{"formula": "ordered Sn0.5Si2.5N4", "sg": "Pm", "case": "strained +6.75% in shear between [010] and [001]", "xc": "MGGAC", "harmonic mean of the directional hole effective masses [m_e]": 1.211, "median of the optical transition energies [eV]": 10.60}
{"formula": "C10H2I2O2S2", "sg": "P21/c", "case": "at 4.5 GPa", "xc": "CHGNet 0.3.0+D3(BJ) (machine-learned potential)", "atomic volume [Å³ per atom]": 12.2, "experimental value": "C10H2I2O2S2 (P21/c) at ambient pressure: volume 16.37 Å³/atom (93 K, diffraction)"}
{"formula": "Zr2GeAs3", "sg": "P-4m2", "xc": "HSE06 hybrid DFT", "average DOS within approximately ±0.2 eV of the Fermi level [states/eV per atom]": 0.263}
{"formula": "TaNb2Co2Al7", "sg": "Cm", "case": "+0.75% uniaxial strain along [010]", "xc": "DFT (PBEsol)", "average DOS within approximately ±0.4 eV of the Fermi level [states/eV per atom]": 0.665, "strain energy per atom [meV atom⁻¹]": 0.675, "longitudinal stress in uniaxial tension (+) or compression (−) [GPa]": 2.115}